DFT results

Crystal & Space group & Functional & Result & experiment \\
\hline
BaLiBr$_{3}$ & R-3c, No. 167 & r2SCAN+rVV10 & magnetic moment per atom 0.0 Bohr magnetons per atom & - \\
FeVO$_{4}$·H$_{2}$O & C2/c, No. 15 & r2SCAN+U & maximum local moment m$_{max}$ 3.93 μB; net magnetization 0.00 T; energy of the lowest non-ferromagnetic order relative to the ferromagnetic state -21 meV per magnetic atom & - \\
Mn$_{3}$Zn$_{2}$O$_{8}$ & R-3m, No. 166 & r²SCAN & maximum local moment m$_{max}$ 2.48 μB; net magnetization 0.00 T; energy of the lowest non-ferromagnetic order relative to the ferromagnetic state -1 meV per magnetic atom & - \\
Ni$_{2}$YCeP$_{2}$ & P-3m1, No. 164 & r²SCAN & magnetic moment per atom 0.1 Bohr magnetons per atom & - \\
FeCa$_{4}$O$_{5}$ & C2/m, No. 12 & r2SCAN+U & mass density 3.77 g/cc; signed distance to the hull of all other phases (positive above) 35 meV per atom & - \\
elpasolite-type AgKCs$_{2}$F$_{6}$ & - & r2SCAN+rVV10 & maximum local moment m$_{max}$ 0.97 μB; net magnetization 0.00 T; energy of the lowest non-ferromagnetic order relative to the ferromagnetic state -3 meV per magnetic atom & - \\
Sc2Co17 & R-3m & r²SCAN & volume per atom 12 Å³/atom & - \\
RbCdAs & P-6m2 & HSE06 with spin-orbit coupling & difference between the direct and fundamental band gaps (HSE06+SOC) 0.12 eV; HSE06 band gap reduction due to spin-orbit coupling 0.11 eV & - \\
Fe$_{2}$MnAs$_{3}$ & P6$_{3}$/mcm, No. 193 & r²SCAN & magnetic moment per atom 0.0 Bohr magnetons per atom & - \\
CsTlWO4 & P-3m1 & HSE & ΔH$_{f}$ -1.9 eV/atom & - \\
RbTl2Cr3Se6 & C2/m & r²SCAN & volume per atom 24 Å³/atom & - \\
AgMg2AlS4 & Pmn21 & HSE & theoretical lowest direct bandgap 3.91 eV & - \\
CaNaSb & P-62m, No. 189 & r²SCAN & mass density 3.55 g/cc; crystal binding energy relative to isolated atoms 2.87 eV/atom & - \\
FeTlF$_{6}$ & R-3, No. 148 & HSE & volume per atom 15 Å³/atom & - \\
tavorite LiFeSO$_{4}$F & - & r2SCAN+U & mass density 3.24 g/cc; signed distance to the hull of all other phases (positive above) 13 meV per atom & density = 3.23 g/cm³ (triclinic) \\
cryolite-type MnNa$_{3}$F$_{6}$ & - & r2SCAN+U & volume per atom 12 Å³/atom & volume = 12.55 Å³/atom (diffraction) \\